DFT results

At the r2SCAN level, ScIn2AlN4 [R3m] (remark: doubtful) shows a hole effective mass m_h* harmonically averaged over directions of 0.624 m0.

According to BEEF-vdW, Cl₆InP [P312, No. 149] has a V/N of 27.6 Å3/atom.

At the PET-MAD-S 1.6 (machine-learned potential) level, MoP [P-6m2] (+3% shear strain between [0001] and [11-20]) (remark: without LO-TO splitting) shows a highest-frequency Γ mode without LO–TO splitting of 386 cm^-1. Experimentally, unstrained MoP (P-6m2) has a highest zone-centre phonon of 409 cm⁻¹ (single crystal, Raman at room temperature).

According to HSE06, Al₂C [P6₃/mmc, No. 194] (remark: doubtful: it includes the strain energy of another functional's geometry) has an E_form of -0.09 eV atom⁻¹.

According to OFR2, Hf₂N₄Nb₃ [P-3m1, No. 164] has an E_form of -1.49 eV atom⁻¹.

At the LDA level, GeSe₃Zn [R-3, No. 148] (remark: doubtful: it relaxed to a cell whose proportions differ from the given one's by over 8%; without LO-TO splitting) shows a highest-frequency Γ mode without LO–TO splitting of 261 cm^-1.

At the PET-OMAD-S (machine-learned potential) level, OsSe2 [Pa-3] shows a bulk modulus K of 160 GPa.

According to HSE06, H₃Na₂Rb [Immm, No. 71] has a computed min. direct gap of 4.163 eV and a hole effective mass m_h* harmonically averaged over directions of 1.678 m0.

At the PBEsol level, Ag₃Br₃Fr₂I₂ [C2/m, No. 12] shows a computed bandgap of 2.06 eV.

At the SevenNet-0+D3(BJ) (machine-learned potential) level, H₂INa [P2₁/m, No. 11] shows a lowest zone-center optical phonon frequency (negative if imaginary) of -78.85 cm^-1.

At the r2SCAN level, AgLaOSe [P4/nmm, No. 129] shows an E_form of -2.25 eV atom⁻¹.

According to r2SCAN, Al₂C₄Mo₅Ti [P3m1, No. 156] has a V/N of 12.4 Å3/atom.

According to HSE12, ScAl2N3 [P3m1] (at 8 GPa) has a computed min. direct gap of 4.662 eV.

At the PET-MAD-S 1.6 (machine-learned potential) level, AsBi₄Ga₂In₃ [R3m, No. 160] shows an E_form of -0.10 eV atom⁻¹.

At the LDA level, antiperovskite Mn4N [Pm-3m] (+0.5% uniaxial strain along [001]) shows a D(E) averaged from about 0.2 eV below to about 0.2 eV above E_F of 1.415 states/eV per atom, a DOS spin polarization near E_F of 16.18 % and a largest local spin magnetic moment μ_spin of 3.138 μB. As measured, unstrained Mn4N (perovskite type, Pm-3m) has an ordered moment of 0.9 μB (for Mn, Mn(f) site, antiparallel to Mn(e)).

At the BLYP+SOC level, IrSi2 [I4/mcm] shows a D(E) averaged from about 0.2 eV below to about 0.2 eV above E_F of 0.278 states/eV per atom.

At the r²SCAN+D3(BJ) level, AsBa₂PS₆ [R3, No. 146] shows a hole effective mass m_h* harmonically averaged over directions of 0.615 m0.

According to r2SCAN, CrTa₃ [P4/mmm, No. 123] ((100) in-plane biaxial strain of +2%, no out-of-plane cell relaxation) has a lowest zone-center optical phonon frequency (negative if imaginary) of 83.92 cm^-1.

At the SCAN level, Mg5SeTe4 [I-4m2] (-2% biaxial strain in the (001) plane) shows a V/N of 31.5 Å3/atom.

At the PBEsol level, BeCd₂S₃ [P-3m1, No. 164] shows a lowest zone-center optical phonon frequency (negative if imaginary) of -176.4 cm^-1.

At the PBEsol level, CSi₄ [R-3m, No. 166] shows a V/N of 15.7 Å3/atom.

According to r2SCAN, Au₂InY₃ [P4/mmm, No. 123] has an E_form of -0.84 eV atom⁻¹.

According to PBEsol, Pb2SeTe [Pmm2] has a V/N of 31.2 Å3/atom.

At the vdW-DF3-opt1 level, Zr4SeS3 [I4mm] shows an E_form of -1.59 eV atom⁻¹.

According to DD-RSH-CAM, Ag₃C₆Li₂Na [R32, No. 155] has a computed bandgap of 4.09 eV.

At the AFQMC level, B₂PbS₃Se [C2, No. 5] shows a cohesive energy of 4.357 eV atom⁻¹.

According to PET-OMat-S (machine-learned potential), Ag₂BaGeS₄ [I222, No. 23] has a V/N of 24.7 Å3/atom. When Ag2BaGeS4 (I-42m) is measured, the volume is 23.36 Å³/atom (diffraction).

At the r2SCAN level, chalcopyrite ZnSnP2 [I-42d] shows an E_form of -0.27 eV atom⁻¹. As measured, it has a formation enthalpy of -86.6 kJ/mol.

At the MS0 level, AlInMgO₄ [R3m, No. 160] (+3% strain along [0001], no Poisson relaxation) shows a computed bandgap of 2.98 eV.

At the B3LYP level, CdMgSe₂ [R3m, No. 160] (-3.6% [0001] uniaxial strain) shows a computed bandgap of 2.59 eV.

According to HSEsol, AlN₂V₄Zn [P-6m2, No. 187] has a V/N of 11.1 Å3/atom.

According to PBEsol, CuNb₆Ni₂Pt₃ [C2/m, No. 12] (external pressure of 5 GPa) has a lowest zone-center optical phonon frequency (negative if imaginary) of 89.74 cm^-1.